Computed values

We ran HSEsol on Nb substituting for Mg (site 2 of 2) in Mg2SiO4 (P-3m1) (1 in 12) and found that its calculated largest E_g near the Fermi energy is 4.153 eV, its calculated highest occupied to lowest unoccupied eigenvalue gap is 1.977 eV, its total spin magnetic moment of the cell is 3 Bohr magnetons and its maximum atom-resolved spin moment is 1.697 Bohr magnetons. As measured, undoped Mg2SiO4 (forsterite, Pnma) has a band gap of 8.8 eV (298 K, approximate value). When substitutional rubidium on the strontium site in Sr2SnO4 (distrontium stannate) (Cmce) (substitution level 1/8) is calculated with PBEsol (remark: doubtful), the calculated largest E_g near the Fermi energy is 2.501 eV. In experiments on undoped Sr2SnO4 (Cmce), the optical gap is 4.6 eV (roughly, at an unstated temperature, by optical absorption). We ran r2SCAN on a neutral V-on-Si antisite in Sr3VSi2O8 (P-3m1) (42-atom cell) (remark: doubtful: the run may have ended in a false, metastable or unconverged electronic or spin state) and found that its calculated largest E_g near the Fermi energy is 1.272 eV and its calculated highest occupied to lowest unoccupied eigenvalue gap is 0.000 eV. We ran AM05 on neutral hydrogen at an interstitial site in KYO2 (P6_3/mmc) (32-atom host supercell) and found that its calculated largest E_g near the Fermi energy is 3.587 eV and its calculated highest occupied to lowest unoccupied eigenvalue gap is 0.000 eV. We ran r2SCAN on Ba2In2O5 (barium indium oxide) (Ima2) and found that its calculated largest E_g near the Fermi energy is 1.404 eV and its calculated highest occupied to lowest unoccupied eigenvalue gap is 1.404 eV. In experiments on it, the optical gap is 2.94 eV (at an unstated temperature, by diffuse reflectance spectroscopy, on a polycrystal). When ScGaMgO4 (R3m) is calculated with BLYP, the calculated largest E_g near the Fermi energy is 3.361 eV and the calculated highest occupied to lowest unoccupied eigenvalue gap is 3.361 eV. We ran r2SCAN0 on substitutional selenium on the chlorine site in CdSnSCl2 (Cmcm) (substitution level 1/12) and found that its calculated largest E_g near the Fermi energy is 2.719 eV, its total spin magnetic moment of the cell is 1 Bohr magnetons and its maximum atom-resolved spin moment is 0.251 Bohr magnetons. Measurements on undoped CdSnSCl2 (orthorhombic) find a band gap of 2.87 eV. When La2OS2 (Ibam) is calculated with LDA, the calculated largest E_g near the Fermi energy is 0.782 eV and the calculated highest occupied to lowest unoccupied eigenvalue gap is 0.782 eV. We ran DD-RSH-CAM on Zn3WN4 (I-42m) and found that its calculated largest E_g near the Fermi energy is 3.824 eV and its calculated highest occupied to lowest unoccupied eigenvalue gap is 3.824 eV. Experimentally, Zn3WN4 (Pmn21) has a band gap of 4.0 eV (powder, diffuse reflectance). We ran LDA on W2VReS8 (Imm2) and found that its calculated largest E_g near the Fermi energy is 0.501 eV and its calculated highest occupied to lowest unoccupied eigenvalue gap is 0.501 eV. We ran PBEsol on substitutional zinc on the gallium site (site 1 of 2) in InGa3Al2As6 (C2) (substitution level 1/12) and found that its calculated largest E_g near the Fermi energy is 0.703 eV and its calculated highest occupied to lowest unoccupied eigenvalue gap is 0.000 eV. When substitutional nickel on the zirconium site in scheelite zirconium orthogermanate (substitution level 1/4) is calculated with PBEsol+U, the calculated largest E_g near the Fermi energy is 2.920 eV and the calculated highest occupied to lowest unoccupied eigenvalue gap is 0.623 eV.